First-principles data

At the r²SCAN level, orthorhombic LaAu [Cmcm, no. 63] shows an absorption of a small sphere in water (400 to 700 nm) of 33 μm²/μm³ and an absorption of a small sphere in water (700 to 1350 nm) of 5.8 μm²/μm³.
According to r²SCAN, cubic Ca2AgGe [Fm-3m, no. 225] has a plasma frequency of 4.19 eV, a rms Fermi velocity of 5.40 ×10⁵ m/s and a resistivity times mean free path of 17.9 ×10⁻¹⁶ Ω m².
At the r²SCAN level, hexagonal Zr5Sn3Te [P63/mcm, no. 193] shows a mean Bader basin volume (Zr) of 17.3 Å³, a mean Bader basin volume (Sn) of 30.1 Å³ and a mean Bader basin volume (Te) of 26.1 Å³.
At the r²SCAN+rVV10 level, orthorhombic CaInBi [Pnma, no. 62] shows a states at the Fermi level of 0.24 per eV per atom.
At the r²SCAN level, Ta8Tc [I4/mmm] shows a resistivity times mean free path along worst axis of 10.5 ×10⁻¹⁶ Ω m².
At the r²SCAN level, ScRhIrIn [F-43m] shows a permittivity at 633 nm (ε1) of -2.5 and a permittivity at 633 nm (ε2) of 13.
At the r²SCAN+rVV10 level, monoclinic SrYBr5 [P21/m, no. 11] shows an electron mass (along b) of 6.3 m_e, an electron mass (at 3° from a) of 7.2 m_e and an electron mass (at 3° from the normal to the ab plane) of 44 m_e.
According to r²SCAN+rVV10, monoclinic C10H8N6 [P21/c, no. 14] has a volume of 9.5 Å³ per atom. Measurements on it find a volume of 10.30 Å³/atom (288 K, diffraction).
At the r²SCAN+U shifted to the HSE06 gap level, Fe2HfF8 [I-42m] shows a refractive index at long wavelengths of 1.58, an electronic permittivity of 2.49, a refractive index at 589 nm of 1.59, a birefringence at long wavelengths of 0.005, a birefringence at 589 nm of 0.005 and a Abbe number of 70.
According to HSE06, monoclinic Ba2P6O17 [P21/c, no. 14] has a calculated band gap of 7.07 eV.
According to r²SCAN, hexagonal CaAu3In2 [P6/mmm, no. 191] has a reflectance (450 nm) of 53 %, a reflectance (550 nm) of 58 %, a reflectance (633 nm) of 65 % and a reflectance (650 nm) of 66 %.
According to r²SCAN, orthorhombic NiPt2B [Pnma, no. 62] has a site moments (Ni) of 0.46 μB and a site moments (Pt) of 0.06 μB.
At the r²SCAN level, hexagonal La5Sn3Cl [P63/mcm, no. 193] shows a states at Fermi level with spin-orbit coupling of 0.43 per eV per atom.
According to r²SCAN+rVV10, trigonal W2MoTe4Se2 [P3m1, no. 156] has a mean Bader basin volume (W) of 15.8 Å³, a mean Bader basin volume (Mo) of 15.7 Å³, a mean Bader basin volume (Te) of 30.0 Å³ and a mean Bader basin volume (Se) of 27.2 Å³.
At the r²SCAN level, orthorhombic Pd4SnSb3 [Imm2, no. 44] shows an interband ε2 (0.5 eV) of 75, an interband ε2 (0.75 eV) of 45, an interband ε2 (1 eV) of 35, an interband ε2 (1.25 eV) of 28, an interband ε2 (1.5 eV) of 26 and an interband ε2 (2 eV) of 16.
According to r²SCAN, Ti6Sn2As [P-62m] has a width of hyperbolic range of 0.00 eV and a mean interband ε2 from 800 to 2500 nm of 42.